{"formula": "SrTi2Nb2O6", "sg": "P4/mmm", "xc": "r2SCANh", "V/N [Å3/atom]": 12}
{"formula": "CaO3", "sg": "Aea2", "xc": "HSE06", "V/N [Å3/atom]": 12}
{"formula": "KTbSe4", "sg": "P4/nbm", "xc": "r2SCAN+rVV10", "V/N [Å3/atom]": 26}
{"formula": "MgIn2N2", "sg": "R-3m", "xc": "r2SCAN+rVV10", "V/N [Å3/atom]": 14}
{"formula": "Fe2Co2In", "sg": "R-3m", "xc": "r²SCAN", "V/N [Å3/atom]": 13}
{"formula": "tetragonal perovskite SrSnO3", "xc": "r2SCAN+rVV10", "V/N [Å3/atom]": 13, "experiment": "SrSnO3 (Pnma): volume = 13.13 Å³/atom (diffraction)"}
{"formula": "Ba3Au4Sb4", "sg": "C2/m", "xc": "r2SCAN+rVV10", "V/N [Å3/atom]": 29}
{"formula": "YNi4Al", "sg": "Cmmm", "xc": "r²SCAN", "V/N [Å3/atom]": 14}